Simulation summary

r2SCAN gives MnNaH3 [R-3m, rhombohedral] a ΔEf of -0.14 eV per atom.
r2SCAN gives VHfF6 [R-3, rhombohedral] a ΔEf of -3.69 eV per atom.
r2SCAN gives ScPd2O4 [I4_1/a, tetragonal] a ΔEf of -1.72 eV per atom.
r²SCAN+U gives VZrF6 [P-31m, trigonal] a ΔEf of -3.41 eV per atom.
r²SCAN+U predicts that MnSr4O5 [C2/m, monoclinic] has a ΔEf of -2.78 eV per atom.
PBE predicts that MgSr2Sb2 [Cmc2_1, orthorhombic] (no spin) has a ΔEf of -0.94 eV per atom.
r²SCAN+rVV10 predicts that Tl2Te3 [Immm, orthorhombic] has a ΔEf of -0.21 eV per atom. In experiments on Tl2Te3 (C2/c), the formation enthalpy is -90.2 kJ/mol (at 298 K, by electromotive force measurements).
r²SCAN+rVV10 gives AgCa2InSe4 [Cmmm] a ΔEf of -1.37 eV per atom.
r2SCAN predicts that AuP2 [C2/c, monoclinic] has a ΔEf of -0.08 eV per atom.
PBE gives CsAuHg [P63/mmc] a ΔEf of -0.30 eV per atom.
r2SCAN predicts that FeLi2H4 [I4/mmm, tetragonal] has a ΔEf of -0.26 eV per atom.
r²SCAN+rVV10 gives ScNaPBr7 [P-1, triclinic] a ΔEf of -1.26 eV per atom.
HSEsol predicts that Tl4RbBr2Cl3 [Immm, orthorhombic] has a ΔEf of -1.17 eV per atom.
r2SCAN predicts that CrB3O6 [P6_3/mmc, hexagonal] has a ΔEf of -2.46 eV per atom.
r²SCAN+rVV10 gives Eu2H3I [P-3m1, trigonal] a ΔEf of -1.03 eV per atom.
r²SCAN+U predicts that MnReCl6 [P312] has a ΔEf of -1.16 eV per atom.
PBE predicts that ZnBaLi2As2 [C2/m, monoclinic] (no spin) has a ΔEf of -0.79 eV per atom.
r2SCAN predicts that Sr2Lu6O11 [Pm] has a ΔEf of -3.63 eV per atom.
r2SCAN gives Cu3Cs2Si3P6 [R32, rhombohedral] a ΔEf of -0.30 eV per atom.
r2SCAN gives Pb5Mg [Cmcm, orthorhombic] a ΔEf of 0.00 eV per atom.
r2SCAN gives BeU4Si3 [Cmc2_1, orthorhombic] a ΔEf of -0.27 eV per atom.
r2SCAN gives K4LiMg3H12 [Im-3m] a ΔEf of -0.24 eV per atom.
r²SCAN+rVV10 gives Ni2Mn [I4/mmm, tetragonal] a ΔEf of -0.13 eV per atom.
PBE gives TlBr [P-6m2, hexagonal] a ΔEf of -0.81 eV per atom. Experimentally, TlBr (Pm-3m) has a formation enthalpy of -173.2 kJ/mol (298.15 K).